| Compound | Symmetry | System | Method | Atomic volume [Å³/atom] | experiment |
|---|---|---|---|---|---|
| Ge2S3Se | Cm | - | rVV10 | 26.9 | - |
| AsLa6P3Se2 | C2 | (100)-plane biaxial strain: +1.6% | HSE06 | 28.5 | - |
| Al2NiRh | Cmmm | - | PBEsol | 12.6 | - |
| Ni8Ga | I4/mmm | - | SevenNet-l3i5 (machine-learned potential) | 11.1 | - |
| Sr2ZnN2 | C2/m | - | PBEsol | 18.6 | Sr2ZnN2 (I4/mmm): volume 19.24 Å³/atom (diffraction) |
| AlIrTa | I4mm | - | WC | 15.1 | - |
| CaHfSb2 | Cm | - | HSE06 | 28.4 | - |
| As2CaGa2 | R-3m | - | r²SCAN-L | 22.9 | - |